First-principles data

rev-vdW-DF2 gives Hf$_{3}$Sn$_{3}$S$_{2}$Se$_{10}$ (No. 8) a cell volume per atom of 25.4 Å³/atom.

PET-OMat-S (machine-learned potential) predicts that MgV$_{2}$S$_{4}$ (No. 58) has a cell volume per atom of 16.6 Å³/atom.

r²SCAN predicts that ZnHg$_{3}$S$_{4}$ (No. 160) has a cell volume per atom of 24.4 Å³/atom.

mBEEF gives Ru$_{2}$CuNiAl$_{4}$ (No. 99) a cell volume per atom of 12.7 Å³/atom.

optPBE-vdW gives RbPdF$_{6}$ (No. 166) a cell volume per atom of 16.2 Å³/atom.

r²SCAN gives Zr$_{4}$Pd$_{4}$In$_{2}$BiSb (No. 82) a cell volume per atom of 21.8 Å³/atom.

r²SCAN gives Ni$_{3}$HgAl$_{2}$ (No. 123) a cell volume per atom of 12.9 Å³/atom.

OFR2 predicts that Pd$_{2}$AuAgSn$_{4}$ (No. 164) has a cell volume per atom of 21.0 Å³/atom.

r²SCAN predicts that ScV$_{2}$ (No. 191) has a cell volume per atom of 16.4 Å³/atom.

HSE06 gives Fe$_{3}$Si (No. 225) (remark: doubtful) a cell volume per atom of 11.9 Å³/atom. As measured, it has a volume of 11.34 Å³/atom (diffraction).

PET-MAD-S 1.6 (machine-learned potential) predicts that Ga2AlAsP2 (C2221) has a cell volume per atom of 21.1 Å³/atom.

PBEsol gives HgCdSeTe (P-4m2) a cell volume per atom of 31.5 Å³/atom.

PET-OMat-S (machine-learned potential) predicts that FeTlAl (No. 107) has a cell volume per atom of 17.0 Å³/atom.

r²SCAN+D3(BJ) predicts that C$_{6}$H$_{8}$P$_{2}$O$_{4}$S (No. 11) has a cell volume per atom of 12.8 Å³/atom.

PBEsol predicts that Au3BiTe4 (C2/m) has a cell volume per atom of 26.2 Å³/atom.

PBEsol gives RbCeTe$_{2}$ (No. 166) a cell volume per atom of 38.4 Å³/atom. Experimentally, it has a volume of 39.57 Å³/atom (diffraction).

PET-OMAD-S (machine-learned potential) predicts that MgAg$_{2}$Sn (No. 123) has a cell volume per atom of 18.9 Å³/atom.

rev-vdW-DF2 predicts that GaAlSe$_{2}$ (No. 187) (-1% biaxial strain parallel to (0001)) has a cell volume per atom of 24.7 Å³/atom.

MACE-MPA-0 (machine-learned potential) gives SrAg$_{3}$ (No. 59) a cell volume per atom of 25.2 Å³/atom.

PBEsol predicts that Ca$_{2}$BiInS$_{5}$ (No. 36) (pressure: 6 GPa) has a cell volume per atom of 20.7 Å³/atom.

PBEsol gives Ni$_{2}$Ru$_{3}$ (No. 71) a cell volume per atom of 12.3 Å³/atom.

PBEsol predicts that Al$_{2}$Se$_{3}$S$_{2}$ (No. 8) has a cell volume per atom of 22.3 Å³/atom.

PBEsol predicts that Ti5Ge3Se (P63/mcm) has a cell volume per atom of 15.6 Å³/atom.

PBEsol gives TiCu2Al (Fm-3m) (+2.4% biaxial strain in the (111) plane) a cell volume per atom of 13.8 Å³/atom. Experimentally, unstrained TiCu2Al (Fm-3m) has a volume of 13.66 Å³/atom (diffraction).